DFT results

- Ba₂Cu₇(AsO₄)₆ [P-1]: r2SCAN+U mean atomic volume 12.9 Å³/atom [measured: volume 12.82 Å³/atom (diffraction)]
- NiRhGe [Pnma]: r2SCAN+rVV10 mean atomic volume 12.7 Å³/atom